Within r2SCAN+SOC, tetragonal LaPdSi [I4$_1$md, no. 109] (+1.5% uniaxial deformation along [110]) is found to have a volume of 22.5 Å³ per atom.

rutile-type ZnF$_2$ was studied in PBEsol (remark: doubtful), where its volume equals 11.7 Å³ per atom. In the lab, it shows a volume of 11.56 Å³/atom (293 K, diffraction).

monoclinic ordered SnSi$_{0.5}$Ge$_{0.5}$Se$_3$ [P2$_1$, no. 4] was studied in r2SCAN+rVV10, where its computed band gap equals 1.10 eV.

Within AM05, rhombohedral Ga$_3$BSb$_4$ [R3m, no. 160] (remark: doubtful: it includes the strain energy of another functional's geometry) is found to have an energy of formation of 0.11 eV per atom.

trigonal Hf$_4$Al$_2$CF [P$\bar{3}$m1, no. 164] was studied in LDA, where its density of states within about 0.2 eV of the Fermi level equals 0.482 states/eV per atom.

tetragonal La$_4$SnSe$_3$ [I4/mmm, no. 139] was studied in HISS, where its bulk modulus equals 67 GPa.

Within HSE06, chalcopyrite AgGaTe$_2$ ((110) plane strained biaxially by +1.5%) is found to have a computed band gap of 1.14 eV. Measurements on unstrained AgGaTe2 (chalcopyrite, I-42d) find a band gap of 1.32 eV (direct).

AuTi3N [P63/mmc] was studied in HSE06, where its density of states within about 0.2 eV of the Fermi level equals 0.528 states/eV per atom.

monoclinic MnRe$_2$FeB$_4$ [Pm, no. 6] was studied in HSE06 (remark: doubtful), where its volume equals 9.4 Å³ per atom.

Within LDA, rhombohedral Ga$_3$Al$_2$N$_3$Sb$_2$ [R3m, no. 160] (remark: doubtful: it includes the strain energy of another functional's geometry) is found to have an energy of formation of -0.49 eV per atom.

Within optB86b-vdW, NbV2Au9 [P-3m1] (remark: doubtful: it includes the strain energy of another functional's geometry) is found to have an energy of mixing from VAu3 and NbAu3 in the Pm-3m structure of -0.799 meV/atom.

Within HSE06, high-temperature Ru$_2$Ge$_3$ is found to have a volume of 15.0 Å³ per atom. In experiments on it, the volume is 14.76 Å³/atom (diffraction).

Within r2SCAN+SOC, cubic LiAg$_3$HfSe$_4$ [P$\bar{4}$3m, no. 215] is found to have a mean electron mass of 0.28 electron masses.

Mg2LaZn2 [I4/mmm] (-2% biaxial strain in the (110) plane) was studied in PBEsol, where its computed band gap equals 0.00 eV.

orthorhombic Si$_3$Se$_4$ [Pbam, no. 55] (-1.6% uniaxial deformation along [010]) was studied in PBEsol (remark: without LO-TO splitting), where its top optical phonon equals 387 cm⁻¹.

monoclinic BaNbP$_2$O$_8$ [C2/m, no. 12] was studied in PBEsol (remark: without LO-TO splitting), where its top optical phonon equals 1155 cm⁻¹.

Within r2SCAN, rhombohedral BaAgCl$_6$ [R$\bar{3}$m, no. 166] is found to have a density of states within about 0.2 eV of the Fermi level of 0.336 states/eV per atom.

triclinic LiAgHgSiSe$_3$Te [P1, no. 1] was studied in evGW0@PBEsol, where its computed smallest direct gap equals 1.441 eV.

Within r2SCAN+D3(BJ)+SOC, trigonal NbSn$_3$S$_2$Se$_6$ [P3m1, no. 156] is found to have a density of states within about 0.4 eV of the Fermi level of 0.399 states/eV per atom.

Within r2SCAN, hexagonal CsBrF$_2$ [P6$_3$/mmc, no. 194] is found to have an energy of formation of -1.93 eV per atom.

Within PET-OMat-S (machine-learned potential), monoclinic Ta$_2$CrMn$_2$V [C2/m, no. 12] is found to have a lowest optical phonon at the zone centre (negative if imaginary) of 143.9 cm⁻¹.

trigonal ordered Zn$_{0.5}$Cd$_{0.5}$Se [P3m1, no. 156] (superlattice period 1 + 1) was studied in Stillinger-Weber (force field), where its volume equals 25.1 Å³ per atom.

monoclinic Ba$_2$SrIn$_2$As$_4$ [C2/m, no. 12] was studied in PET-MAD-S 1.6 (machine-learned potential), where its shear modulus (Hill average) equals 20.58 GPa, its Young's modulus (Hill average) equals 52.33 GPa, its Poisson's ratio (Hill average) equals 0.272, its longitudinal speed of sound in a polycrystal equals 3.480 km/s, its transverse speed of sound in a polycrystal equals 1.949 km/s and its elastic Debye temperature equals 207.0 K.

tetragonal TaPtAl [I4mm, no. 107] was studied in r2SCAN, where its density of states within about 0.2 eV of the Fermi level equals 0.298 states/eV per atom, its mean Fermi velocity equals 4.504 10⁵ m/s, its Drude plasma energy (mean over directions) equals 3.680 eV, its Drude plasma energy (in the basal plane) equals 3.723 eV, its Drude plasma energy (along c) equals 3.592 eV and its resistivity times mean free path, ρλ (mean over directions) equals 20.33 10⁻¹⁶ Ω m².